Calculated properties

At the PBE level, TaAlSr2O6 in C2/m (-1.5% uniaxial deformation along [010]) (remark: doubtful) shows an atomic volume of 12.1 Å^3/atom. At the PBE level, rhombohedral FeBiO3 shows a calculated band gap Eg of 0.91 eV. At the r2SCAN level, Sn8CoLu4 in Pmm2 ((001) biaxial strain, ε = -0.5%) shows a longest Sn–neighbour distance in the first coordination sphere of 3.731 angstrom and a (001) out-of-plane strain of 0.580 %. At the r2SCAN level, NaBiZr2O6 in R3 (-2% biaxial strain in the (10-10) plane) shows a static dielectric constant of 32.3. According to PBEsol, Al3InSb2As2 in Amm2 has a bulk elastic modulus of 58 GPa. At the PBEsol level, CeLaSb2Te2 in P4mm shows an atomic volume of 29.0 Å^3/atom. According to LAK, cinnabar-type HgSe ((0001) biaxial strain, ε = +2.25%) has a calculated minimum direct band gap of 1.209 eV. Experimentally, unstrained HgSe (F-43m) has a band gap of 0.0 eV (zero-gap material). At the PET-OMAD-S (machine-learned potential) level, Sb2B3N5 in R3m shows an E_f of -0.02 eV atom⁻¹. According to PBE, AlInNSb in R3m (-0.75% uniaxial deformation along [1-100]) has a lattice constant a of 3.921 angstrom, a c lattice constant of 19.92 angstrom, a density of 5.180 g/cm^3, an average nearest-neighbor distance of 2.171 angstrom, a shortest N–X distance (X in the first shell) of 1.866 angstrom and a longest N–neighbour distance in the first coordination sphere of 1.866 angstrom. At the LDA level, TiCa2SiO6 in P4/mmm (P4/mmm ordering, 67% unlike pairs) (remark: doubtful: it includes the strain energy of another functional's geometry) shows a configurational energy (Fm-3m ordering taken as zero) of 31.51 meV/atom. According to rev-vdW-DF2, a freestanding sheet of MoS2 has an EA of 4.38 eV. At the PBEsol level, PbSn4S5 in I4/mmm (-0.8% biaxial strain in the (001) plane) shows a lattice constant a of 4.049 angstrom, a c lattice constant of 28.92 angstrom, a density of 5.900 g/cm^3, an average nearest-neighbor distance of 2.841 angstrom, a shortest S–X distance (X in the first shell) of 2.828 angstrom and a longest S–neighbour distance in the first coordination sphere of 2.964 angstrom. In the lab, unstrained PbSn4S5 (montesite) shows a density of 5.66 g/cm³ (natural, massive; species status uncertain). According to PET-MAD-S 1.6 (machine-learned potential), stishovite (SiO2) has an atomic volume of 7.8 Å^3/atom. When it is measured, the volume is 7.77 Å³/atom (300 K, diffraction). At the PET-OMat-S (machine-learned potential) level, Fe4InAlB4 in Cmmm (remark: not the ground state) shows a modulus of rigidity (Hill average) of 80.01 GPa, a polycrystalline Young's modulus (Hill) of 209.3 GPa, a νH of 0.308, a polycrystalline P-wave velocity of 6.456 km/s, an isotropic aggregate VS of 3.399 km/s and a Debye temperature from elastic constants of 528.9 K. At the rev-vdW-DF2 level, ZrTiNb4N6 in C2 (remark: doubtful: it includes the strain energy of another functional's geometry) shows an E_f of -1.43 eV atom⁻¹. At the GFN1-xTB (tight binding) level, PbSi3C4 in Amm2 (remark: without LO-TO splitting) shows an ω_max(Γ) of 812 cm-1. At the PBEsol level, NbTi3N4 in R-3m ((0001) biaxial strain, ε = +4.5%) shows a lattice constant a of 3.130 angstrom, a c lattice constant of 57.14 angstrom, a density of 6.013 g/cm^3, an average nearest-neighbor distance of 2.154 angstrom, a shortest Nb–X distance (X in the first shell) of 2.202 angstrom and a longest Nb–neighbour distance in the first coordination sphere of 2.207 angstrom. According to PBEsol, CoNiTe2 in P-3m1 (+2% uniaxial strain along [0001]) has a density of states within about 0.2 eV of the Fermi energy of 0.823 states/eV per atom, an average electron speed at the Fermi level of 3.240 10⁵ m/s, an E(ε) − E(0) of 3.052 meV/atom and a uniaxial stress (+ tensile, − compressive) of 2.453 GPa. At the PBE level, β-NaFeO2-type MgSiN2 ((001) biaxial strain, ε = +0.8%) shows a hole conductivity effective mass (directional harmonic mean) of 1.422 m_0, an E(ε) − E(0) of 1.625 meV/atom and a mean in-plane stress (negative in compression) of 3.050 GPa. According to PBE, ZrPbMg2O6 in Fm-3m (remark: doubtful) has a hole conductivity effective mass (directional harmonic mean) of 1.698 m_0. According to SCAN, gray tin (Sn) has an atomic volume of 34.9 Å^3/atom. Measurements on it find a volume of 34.19 Å³/atom (diffraction). At the r2SCAN level, hcp Mg in P63/mmc shows a lattice constant a of 3.174 angstrom, a c lattice constant of 5.141 angstrom, a density of 1.800 g/cm^3, an average nearest-neighbor distance of 3.157 angstrom, a shortest Mg–X distance (X in the first shell) of 3.157 angstrom and a longest Mg–neighbour distance in the first coordination sphere of 3.174 angstrom. In experiments on it, a = 3.209, c = 5.209 Å (hcp, 300 K) and the density is 1.74 g/cm³ (cast). According to PBE, 3C-Ag (under 3 GPa) has a density of states within about 0.2 eV of the Fermi energy of 0.269 states/eV per atom and an average electron speed at the Fermi level of 14.07 10⁵ m/s. According to PBE, ZnCdMgO3 in P3m1 has an atomic volume of 13.7 Å^3/atom.